BEEF-vdW run on Mg2Pd in I4/mcm, No. 140 finished: frequency of the lowest Γ-point optical mode (negative values denote imaginary frequencies) = 93.06 cm^-1
r2SCAN meta-GGA run on Hf2ZrTe3H6 in Cm, No. 8 finished: frequency of the lowest Γ-point optical mode (negative values denote imaginary frequencies) = 111.5 cm^-1
HSE06 hybrid DFT run on delafossite CuGaO2 in R-3m finished: frequency of the lowest Γ-point optical mode (negative values denote imaginary frequencies) = 129.7 cm^-1
r2SCAN meta-GGA run on InAl5As3Sb3 in P3m1, No. 156, (11-20) in-plane biaxial strain of -1.5%, no out-of-plane cell relaxation finished: frequency of the lowest Γ-point optical mode (negative values denote imaginary frequencies) = 33.90 cm^-1
DFT (PBEsol) run on MgBiO3 in R-3, No. 148, under biaxial strain of +2% in the (10-10) plane finished: frequency of the lowest Γ-point optical mode (negative values denote imaginary frequencies) = 95.68 cm^-1
HSE03 run on ScAl2 in P6/mmm finished: frequency of the lowest Γ-point optical mode (negative values denote imaginary frequencies) = 147.1 cm^-1
r2SCAN meta-GGA run on In3GaAs3Sb in Pmm2, on the lattice of In3GaP3Sb finished: frequency of the lowest Γ-point optical mode (negative values denote imaginary frequencies) = 30.46 cm^-1
CHGNet 0.3.0 (machine-learned potential) run on VPt3 in Pm-3m, No. 221, +3% [001] uniaxial strain finished: frequency of the lowest Γ-point optical mode (negative values denote imaginary frequencies) = 35.08 cm^-1
PET-OMAD-S (machine-learned potential) run on Pt5Pb in Cmmm finished: frequency of the lowest Γ-point optical mode (negative values denote imaginary frequencies) = 79.61 cm^-1
SevenNet-0+D3(BJ) (machine-learned potential) run on LaLuNb2O8 in I-4 finished: frequency of the lowest Γ-point optical mode (negative values denote imaginary frequencies) = 91.96 cm^-1
SevenNet-0 (machine-learned potential) run on InGa2AlAs4 in Pmm2, No. 25, under biaxial strain of +0.8% in the (100) plane finished: frequency of the lowest Γ-point optical mode (negative values denote imaginary frequencies) = 52.31 cm^-1
r2SCAN meta-GGA run on Mg2S3O in P21 finished: frequency of the lowest Γ-point optical mode (negative values denote imaginary frequencies) = 107.3 cm^-1, orientationally averaged electronic relative permittivity ε_r,∞ = 5.113, n_avg (long-wavelength limit, mean over directions) = 2.261
r2SCAN meta-GGA run on ferroelectric lithium niobate in R3c, No. 161, under biaxial strain of +0.5% in the (0001) plane finished: frequency of the lowest Γ-point optical mode (negative values denote imaginary frequencies) = 153.6 cm^-1, lattice thermal conductivity (κ_xx + κ_yy + κ_zz)/3 at 300 K = 4.080 W/m·K, lattice thermal conductivity perpendicular to the c axis at 300 K = 3.623 W/m·K, lattice thermal conductivity κ_L along c at 300 K = 4.993 W/m·K, κ_l,avg (300 K, no isotope scattering) = 4.086 W/m·K [experiment: unstrained LiNbO3 (R3c): thermal conductivity = 5.234 W/(m K) (295 K), thermal conductivity = 4.5 W/(m K) (single crystal, in the basal plane, 300 K), thermal conductivity = 4.4 W/(m K) (single crystal, along c, 300 K)]
DFT (PBEsol) run on Mo2GaC in P-6m2 finished: frequency of the lowest Γ-point optical mode (negative values denote imaginary frequencies) = 118.8 cm^-1, basal-plane resistivity due to electron-phonon scattering at 300 K = 19.96 micro-ohm cm, e-ph resistivity at 300 K (I ∥ c) = 53.48 micro-ohm cm, λ_e-ph = 0.519, electron mean free path at 300 K = 4.969 nm
Stillinger-Weber (force field) run on CdHgSe2 in Cm, No. 8, (001) in-plane biaxial strain of +1.5%, no out-of-plane cell relaxation finished: frequency of the lowest Γ-point optical mode (negative values denote imaginary frequencies) = 53.13 cm^-1
r2SCAN meta-GGA run on Cu2HgSiSe4 in I-42m, No. 121, under biaxial strain of -4.5% in the (001) plane finished: frequency of the lowest Γ-point optical mode (negative values denote imaginary frequencies) = 34.96 cm^-1